First-principles data

According to AM05, SiO2 [P6222] (remark: doubtful) has a hole mass (harmonic mean over directions) of 2.961 m_e.
According to DFT (PBE), Sc₃AlN₄ [P4/mmm] has a lowest optical phonon at the zone centre (negative if imaginary) of -65.69 cm⁻¹.
At the DFT (PBE) level, InOH [Fddd] (on the lattice of InOF) shows a hole mass (harmonic mean over directions) of 1.482 m_e.
At the DFT (LDA) level, WS2 [P63/mmc] (+2.4% biaxial strain in the (0001) plane) shows a volume of 17.7 Å³ per atom. In experiments on unstrained WS2 (P63/mmc), the volume is 17.68 Å³/atom (diffraction).
According to DFT (PBEsol), Na₂TaNbO₆ [R3] (remark: doubtful: the k-points may have missed a band edge, or a crossing of bands) has a mean electron effective mass of 2.54 electron masses.
At the MACE-MPA-0 (machine-learned potential) level, a freestanding sheet of ZrTiTe₄ (+0.75% biaxial strain in its plane) shows an energy relative to the unstrained cell of 0.807 meV/atom and a mean in-plane stress, positive in tension of 0.386 N/m.
At the DFT (LDA) level, HZO [Pmmn] shows a longest distance from Zr to its first shell of neighbours of 2.324 Å.
According to AM05, KLaTiNbO₆ [F4̄3m] (at 2.5 GPa) has a density of states within about 0.2 eV of the Fermi level of 0.200 states/eV per atom.